Boltzmann equation in PET-MAD, on a structure that the potential relaxed and DFT didn't predicts that HgZn<sub>2</sub>Be<sub>7</sub>Te<sub>10</sub> [P-4m2] (temperature: 300) has a coherence fraction κ<sub>C</sub>/κ<sub>L</sub> at room temperature (MLIP, BTE) of 1.92 %, a four-phonon scattering fraction for heat-carrying phonons at room temperature (BTE, MLIP) of 9.6 %, a phonon mean free path at 50% cumulative lattice thermal conductivity at room temperature (BTE, machine-learning potential) of 43.5 nm, an a-axis lattice thermal conductivity at room temperature (BTE, machine-learned potential) of 9.45 W/(m·K), a lattice thermal conductivity κ<sub>b</sub> at room temperature from BTE calculations with an ML potential of 9.45 W/(m·K) and a lattice thermal conductivity along the c axis at room temperature (BTE, MLIP) of 3.01 W/(m·K).
Boltzmann equation in PET-MAD, on a structure that the potential relaxed and DFT didn't gives Mg<sub>2</sub>Pt<sub>3</sub>O<sub>8</sub> [R-3m] (temperature: 300) a coherence fraction κ<sub>C</sub>/κ<sub>L</sub> at room temperature (MLIP, BTE) of 1.94 %, a four-phonon scattering fraction for heat-carrying phonons at room temperature (BTE, MLIP) of 4.0 %, a phonon mean free path at 50% cumulative lattice thermal conductivity at room temperature (BTE, machine-learning potential) of 58.2 nm, an a-axis lattice thermal conductivity at room temperature (BTE, machine-learned potential) of 22.22 W/(m·K), a lattice thermal conductivity κ<sub>b</sub> at room temperature from BTE calculations with an ML potential of 22.22 W/(m·K) and a lattice thermal conductivity along the c axis at room temperature (BTE, MLIP) of 9.86 W/(m·K).
Boltzmann equation in PET-MAD, on a structure that the potential relaxed and DFT didn't predicts that CaSnB<sub>2</sub>O<sub>6</sub> [R-3] (temperature: 300) has a coherence fraction κ<sub>C</sub>/κ<sub>L</sub> at room temperature (MLIP, BTE) of 2.55 %, a four-phonon scattering fraction for heat-carrying phonons at room temperature (BTE, MLIP) of 4.4 %, a phonon mean free path at 50% cumulative lattice thermal conductivity at room temperature (BTE, machine-learning potential) of 48.2 nm, an a-axis lattice thermal conductivity at room temperature (BTE, machine-learned potential) of 12.33 W/(m·K), a lattice thermal conductivity κ<sub>b</sub> at room temperature from BTE calculations with an ML potential of 12.33 W/(m·K) and a lattice thermal conductivity along the c axis at room temperature (BTE, MLIP) of 7.83 W/(m·K).
Boltzmann equation in PET-OMat, on a structure that the potential relaxed and DFT didn't gives MgMnSnO4 [P4122] (temperature: 300, grain: 50) a coherence fraction κ<sub>C</sub>/κ<sub>L</sub> at room temperature (MLIP, BTE) of 4.34 %, a four-phonon scattering fraction for heat-carrying phonons at room temperature (BTE, MLIP) of 3.1 %, a phonon mean free path at 50% cumulative lattice thermal conductivity at room temperature (BTE, machine-learning potential) of 97.7 nm, an a-axis lattice thermal conductivity at room temperature (BTE, machine-learned potential) of 9.19 W/(m·K), a lattice thermal conductivity κ<sub>b</sub> at room temperature from BTE calculations with an ML potential of 9.19 W/(m·K) and a lattice thermal conductivity along the c axis at room temperature (BTE, MLIP) of 10.28 W/(m·K).
Boltzmann equation in PET-MAD, on a structure that the potential relaxed and DFT didn't predicts that Lu2O3 [R-3c] (temperature: 300) has a coherence fraction κ<sub>C</sub>/κ<sub>L</sub> at room temperature (MLIP, BTE) of 2.01 %, a four-phonon scattering fraction for heat-carrying phonons at room temperature (BTE, MLIP) of 5.0 %, a phonon mean free path at 50% cumulative lattice thermal conductivity at room temperature (BTE, machine-learning potential) of 119.5 nm, an a-axis lattice thermal conductivity at room temperature (BTE, machine-learned potential) of 14.18 W/(m·K), a lattice thermal conductivity κ<sub>b</sub> at room temperature from BTE calculations with an ML potential of 14.18 W/(m·K) and a lattice thermal conductivity along the c axis at room temperature (BTE, MLIP) of 15.08 W/(m·K). In experiments on Lu2O3 (Ia-3), the thermal conductivity is 12.5 W/(m K) (295 K). In experiments on Lu2O3 (bixbyite, Ia-3), the thermal conductivity is 12.5 W/(m K) (298 K).
Boltzmann equation in PET-MAD, on a structure that the potential relaxed and DFT didn't predicts that trizinc diarsenide [Cmcm] (temperature: 300) has a coherence fraction κ<sub>C</sub>/κ<sub>L</sub> at room temperature (MLIP, BTE) of 17.06 %, a four-phonon scattering fraction for heat-carrying phonons at room temperature (BTE, MLIP) of 20.7 %, a phonon mean free path at 50% cumulative lattice thermal conductivity at room temperature (BTE, machine-learning potential) of 10.6 nm, an a-axis lattice thermal conductivity at room temperature (BTE, machine-learned potential) of 1.92 W/(m·K), a lattice thermal conductivity κ<sub>b</sub> at room temperature from BTE calculations with an ML potential of 1.22 W/(m·K) and a lattice thermal conductivity along the c axis at room temperature (BTE, MLIP) of 0.97 W/(m·K). In the lab, Zn3As2 (phase not stated) shows a thermal conductivity of 2.2 W/(m K) (300 K).
Boltzmann equation in PET-MAD, on a structure that the potential relaxed and DFT didn't gives Rb<sub>3</sub>In<sub>3</sub>Ge<sub>12</sub>Si<sub>8</sub> [Pm-3n] (temperature: 300) a coherence fraction κ<sub>C</sub>/κ<sub>L</sub> at room temperature (MLIP, BTE) of 7.33 %, a four-phonon scattering fraction for heat-carrying phonons at room temperature (BTE, MLIP) of 6.8 %, a phonon mean free path at 50% cumulative lattice thermal conductivity at room temperature (BTE, machine-learning potential) of 63.1 nm, an a-axis lattice thermal conductivity at room temperature (BTE, machine-learned potential) of 2.27 W/(m·K), a lattice thermal conductivity κ<sub>b</sub> at room temperature from BTE calculations with an ML potential of 2.27 W/(m·K) and a lattice thermal conductivity along the c axis at room temperature (BTE, MLIP) of 2.27 W/(m·K).
Boltzmann equation in PET-MAD, on a structure that the potential relaxed and DFT didn't predicts that HgAl<sub>2</sub>SiAs<sub>4</sub> [Pmn2<sub>1</sub>] (temperature: 300, grain: 50) has a coherence fraction κ<sub>C</sub>/κ<sub>L</sub> at room temperature (MLIP, BTE) of 1.36 %, a four-phonon scattering fraction for heat-carrying phonons at room temperature (BTE, MLIP) of 9.7 %, a phonon mean free path at 50% cumulative lattice thermal conductivity at room temperature (BTE, machine-learning potential) of 162.9 nm, an a-axis lattice thermal conductivity at room temperature (BTE, machine-learned potential) of 7.15 W/(m·K), a lattice thermal conductivity κ<sub>b</sub> at room temperature from BTE calculations with an ML potential of 6.80 W/(m·K) and a lattice thermal conductivity along the c axis at room temperature (BTE, MLIP) of 8.26 W/(m·K).
Boltzmann equation in PET-MAD, on a structure that the potential relaxed and DFT didn't gives Be<sub>2</sub>GeSiN<sub>4</sub> [I-4] (temperature: 300) a coherence fraction κ<sub>C</sub>/κ<sub>L</sub> at room temperature (MLIP, BTE) of 0.11 %, a four-phonon scattering fraction for heat-carrying phonons at room temperature (BTE, MLIP) of 1.5 %, a phonon mean free path at 50% cumulative lattice thermal conductivity at room temperature (BTE, machine-learning potential) of 228.4 nm, an a-axis lattice thermal conductivity at room temperature (BTE, machine-learned potential) of 84.25 W/(m·K), a lattice thermal conductivity κ<sub>b</sub> at room temperature from BTE calculations with an ML potential of 84.25 W/(m·K) and a lattice thermal conductivity along the c axis at room temperature (BTE, MLIP) of 89.16 W/(m·K).
Boltzmann equation in PET-MAD, on a structure that the potential relaxed and DFT didn't predicts that LuRh3O6 [C2/m] (temperature: 300) has a coherence fraction κ<sub>C</sub>/κ<sub>L</sub> at room temperature (MLIP, BTE) of 1.35 %, a four-phonon scattering fraction for heat-carrying phonons at room temperature (BTE, MLIP) of 4.1 %, a phonon mean free path at 50% cumulative lattice thermal conductivity at room temperature (BTE, machine-learning potential) of 29.7 nm, an a-axis lattice thermal conductivity at room temperature (BTE, machine-learned potential) of 29.73 W/(m·K), a lattice thermal conductivity κ<sub>b</sub> at room temperature from BTE calculations with an ML potential of 22.23 W/(m·K) and a lattice thermal conductivity along the c axis at room temperature (BTE, MLIP) of 9.99 W/(m·K).
Boltzmann equation in PET-MAD, on a structure that the potential relaxed and DFT didn't gives GeSi<sub>2</sub>N<sub>4</sub> [Fd-3m] (temperature: 300) a coherence fraction κ<sub>C</sub>/κ<sub>L</sub> at room temperature (MLIP, BTE) of 2.25 %, a four-phonon scattering fraction for heat-carrying phonons at room temperature (BTE, MLIP) of 1.2 %, a phonon mean free path at 50% cumulative lattice thermal conductivity at room temperature (BTE, machine-learning potential) of 213.9 nm, an a-axis lattice thermal conductivity at room temperature (BTE, machine-learned potential) of 79.03 W/(m·K), a lattice thermal conductivity κ<sub>b</sub> at room temperature from BTE calculations with an ML potential of 79.03 W/(m·K) and a lattice thermal conductivity along the c axis at room temperature (BTE, MLIP) of 79.03 W/(m·K).
Boltzmann equation in PET-MAD, on a structure that the potential relaxed and DFT didn't predicts that SiTeS [C2/m] (temperature: 300) has a coherence fraction κ<sub>C</sub>/κ<sub>L</sub> at room temperature (MLIP, BTE) of 5.69 %, a four-phonon scattering fraction for heat-carrying phonons at room temperature (BTE, MLIP) of 35.3 %, a phonon mean free path at 50% cumulative lattice thermal conductivity at room temperature (BTE, machine-learning potential) of 9.9 nm, an a-axis lattice thermal conductivity at room temperature (BTE, machine-learned potential) of 0.42 W/(m·K), a lattice thermal conductivity κ<sub>b</sub> at room temperature from BTE calculations with an ML potential of 4.54 W/(m·K) and a lattice thermal conductivity along the c axis at room temperature (BTE, MLIP) of 0.36 W/(m·K).